Pr₄As₃Se (Cmmm); r²SCAN with the coupling to phonons; electronic heat capacity coefficient calculated with r2SCAN, after any correction for spin-orbit interaction 5.20 mJ/(mol K²)
magnesium mercury selenide Mg₂HgSe₃ (Cmc2₁); HSEsol; V/N 26.6 A^3/atom
hcp elemental magnesium; linear response in r²SCAN; electron-phonon coupling strength 0.23; vs measured: electron–phonon coupling constant = 0.35
V2MnB2 (P4/mbm); r²SCAN, harmonic; maximum phonon wavenumber at the r2SCAN level 757 cm^-1; DFT (r2SCAN) frequency of the lowest-lying period-doubling lattice mode (imaginary taken as negative) 157 cm^-1; ω_upper/ω_lower of the lowest phonon gap (r2SCAN, 1 if none) 1.51; volumetric heat capacity at 298 K in the harmonic approximation (r2SCAN) 3.205 MJ/(m³·K)
manganese rhodium sulfide Mn₄RhS₈ (C2/m); r2SCAN; V/N 17.5 A^3/atom
Cs₂IrOCl₅ (I4mm); r2SCAN; crystal density 4.02 g/cm^3; formation energy ΔE_cp relative to the most competing phases 5 meV atom⁻¹; cohesive energy 3.42 eV/atom
ZnTe (zinc telluride), temperature: 300; r²SCAN+rVV10; largest eigenvalue of κ_lat (r2SCAN, phonon BTE, T = 300 K) 20.56 W/(m·K); directionally averaged lattice thermal conductivity κ_l at 300 K for a monoisotopic composition (Peierls–Boltzmann equation, r2SCAN) 21.50 W/(m·K); 4ph scattering rate Γ_4ph normalised by the total rate for heat-carrying modes at 300 K (BTE with r2SCAN force constants) 26.8 %; phonon mean free path at 50% cumulative lattice thermal conductivity at 300 K (BTE, r2SCAN) 457.7 nm; lattice thermal conductivity κ_a at 300 K from r2SCAN BTE calculations 20.56 W/(m·K); component of the lattice thermal conductivity tensor along b at 300 K (DFT-r2SCAN, BTE) 20.56 W/(m·K); vs measured: thermal conductivity = 18 W/(m K) (300 K)
zirconium titanium indium nitride ZrTiInN (P6₃mc); r2SCAN; V/N 15.9 A^3/atom
calcium zinc germanide CaZn₂Ge₂ (I4/mmm), (001) facet; r2SCAN; surface energy per unit area 0.70 J m-2
Cu2FeSnSe4 (I-42m), (111) surface; r2SCAN (remark: may be polar); surface energy per unit area 0.41 J m-2
zirconium nickel silicide Zr₂NiSi (P2₁/m), (100) facet, non-spin-polarized; r2SCAN; surface energy per unit area 1.53 J m-2
potassium copper telluride KCu₃Te₃ (R3̄); HSE06; calculated E_gap 0.00 eV
calcium gold germanide Ca₄Au₅Ge₃ (Cm), (101) facet; r2SCAN; surface energy per unit area 1.01 J m-2
As₂OS₂ (P1̄); r²SCAN's bands fitted to HSE06's (with spin-orbit coupling); HSE06+SOC band gap of the bands used 2.12 eV
lithium barium niobium nitride Li₃Ba₂NbN₄ (C2/c); r2SCAN; total magnetic moment per atom 0.00 μB/atom
gadolinium copper oxide GdCuO₂ (R3̄m), temperature: 300, mass of: Gd, mass: 55.8; Boltzmann equation in r²SCAN+U, with Gd's mass set to 55.8; average phonon linewidth-to-frequency ratio at 300 K from the r2SCAN+U Boltzmann transport equation with the mass of one element modified 1.60 %; interband tunnelling share of the lattice thermal conductivity at 300 K (Boltzmann equation, r²SCAN+U, modified mass for one element) 1.00 %; four-phonon scattering fraction for heat-carrying phonons at 300 K (BTE, r2SCAN+U, one element's mass changed) 13.0 %; Λ_50 at 300 K (phonon BTE, r2SCAN+U, mass of one element changed) 88.4 nm
AlS (aluminium monosulfide) (P6₃/mmc); rev-vdW-DF2; V/N 21.9 A^3/atom
Cu2ZnO4 (I41/amd), (001) surface; r²SCAN+U; surface energy per unit area 0.74 J m-2
titanium rhodium silicide TiRhSi (Pnma), (013) facet; r2SCAN; E_vac − E_F 4.37 eV
YNi₅Zn₇ intermetallic (Imm2); r2SCAN; total magnetic moment per atom 0.00 μB/atom
LaTe₃ (lanthanum tritelluride) (Cmcm); optB86b-vdW; V/N 32.0 A^3/atom
Zr4Rh7Ge6 (Im-3m); r2SCAN; electron–phonon coupling constant times mean square phonon energy (r2SCAN, including any spin–orbit correction) 129 meV²; logarithmic average phonon frequency ω_log 17.0 meV
Y₃As₂Te (P3̄m1); linear response in r²SCAN; electron-phonon coupling strength 0.16
barium yttrium copper telluride BaYCuTe₃ (Cmcm), (010) facet; r2SCAN; surface energy per unit area 0.47 J m-2
holmium thallium nitride Ho₃TlN (Pm3̄m); r2SCAN (remark: 4f levels left out); calculated E_gap 0.00 eV
Ti₂CN (Imma); PBEsol; shear elastic modulus 211 GPa; Young's modulus E 507 GPa; vs measured: Ti2CN (alloy, Fm-3m): Young's modulus = 430 GPa (sound velocity)
ordered GaSb₀.₇₅As₀.₂₅ (P4̄3m); Boltzmann equation in r²SCAN+rVV10; fraction of the phonon thermal conductivity carried by interband tunneling at 300 K (r2SCAN BTE) 1.00 %; ratio of κ_L in the most conductive direction to that in the least conductive at 300 K (Boltzmann transport, r²SCAN) 1.00; κ_lat along the lowest-conductivity axis (T = 300 K, BTE, r²SCAN) 25.83 W/(m·K); ⟨Γ/ω⟩ (phonon BTE, r2SCAN, 300 K) 0.50 %; orientation-averaged phonon thermal conductivity at 300 K from r²SCAN Boltzmann transport calculations 25.83 W/(m·K); vs measured: GaSb0.75As0.25 (alloy, F-43m): thermal conductivity = 0.058 W/(cm K) (ceramic, 300 K, total, hot pressed)
MnCr₂Se₂S₂ (F4̄3m); r2SCAN; total magnetic moment per atom 0.86 μB/atom; vs measured: MnCr2Se2S2 (spinel, Fd-3m): saturation moment per atom = 0.369 μB (1.5 K, extrapolated to zero field, magnetization)
barium copper scandium sulfide BaCuScS₃ (Cmcm); HSE06; lattice contribution to the a-axis thermal conductivity at 300 K (HSE06 + BTE) 4.08 W/(m·K); lattice contribution to the thermal conductivity along b at 300 K (Boltzmann transport, HSE06 hybrid functional) 2.17 W/(m·K); phonon thermal conductivity along c at 300 K from Boltzmann transport calculations with the HSE06 hybrid functional 2.44 W/(m·K); phonon mean free path at 50% cumulative lattice thermal conductivity at 300 K (BTE, HSE06) 14.8 nm; mean lattice contribution to the thermal conductivity at 300 K with all elements monoisotopic (Boltzmann equation, HSE06) 2.91 W/(m·K); proportion of heat-carrying phonon scattering due to 4-phonon interactions at 300 K (Peierls-Boltzmann equation, HSE06 hybrid functional) 9.2 %
strontium lanthanum silver fluoride Sr₂LaAgF₈ (I4/mmm); HSE06; calculated E_gap 5.55 eV
CdGaON (Pca2₁); BSE on r²SCAN; nitrogen K-edge XANES linear dichroic signal 1.01 Mb; BSE core-exciton binding energy of the first N K-edge peak -1.3 eV
thallium actinium oxide TlAc₃O₆ (Cmc2₁); r²SCAN with independent particles and HSE06's gap, at long wavelengths; zero-frequency birefringence at the independent-particle level 0.111; long-wavelength refractive index (IPA) 2.04